Calculated properties

We ran DFT-r2SCAN on ScSi₃ [Pmma] and found that its average volume per atom is 19.1 Å³ per atom.
When Mn4SiB [P3m1] is calculated with DFT-r2SCAN, the average volume per atom is 11.6 Å³ per atom.
When Sb₂B₄O₈(C₂O₄) [P2₁/c] is calculated with r2SCAN+rVV10, the average volume per atom is 13.3 Å³ per atom.
When Ti₂VCoZnSi [Pmmn] is calculated with DFT-r2SCAN, the average volume per atom is 13.9 Å³ per atom.
When Ca2Pt2O5 [P21/m] is calculated with DFT-r2SCAN, the average volume per atom is 12.4 Å³ per atom.
When TiO₂ (titanium dioxide) [P3̄1m] is calculated with r2SCAN+U+rVV10, the average volume per atom is 10.2 Å³ per atom. When TiO2 (P42/mnm) is measured, the volume is 10.39 Å³/atom (diffraction).
We ran r2SCAN+rVV10 on PdGeSb2S6 [C2/m] and found that its average volume per atom is 24.7 Å³ per atom.
When Al₉P [Pmm2] is calculated with DFT-r2SCAN, the average volume per atom is 17.1 Å³ per atom.
We ran DFT-r2SCAN on Cu8In6RhSnO16 [P-1] and found that its average volume per atom is 13.5 Å³ per atom.
We ran r2SCAN+U+rVV10 on FePdSbO5 [P21] and found that its average volume per atom is 11.3 Å³ per atom.
We ran r2SCANh on HfTiON₂ [Ibca] and found that its average volume per atom is 11.5 Å³ per atom.
When NiBSb2 [I4/mmm] is calculated with r2SCAN+rVV10, the average volume per atom is 18.1 Å³ per atom.
When Li₂Ru₂B₃ [I4/mmm] is calculated with DFT-r2SCAN, the average volume per atom is 12.7 Å³ per atom.
When GaZr₃N₅ [P2₁/m] (no spin) is calculated with DFT-r2SCAN, the average volume per atom is 13.0 Å³ per atom.
When K3Ni3GeTa3O17 [P3m1] is calculated with DFT-r2SCAN, the average volume per atom is 11.0 Å³ per atom.
We ran DFT-HSE06 on RbBaNiIrO₆ [R3̄m] and found that its average volume per atom is 13.8 Å³ per atom.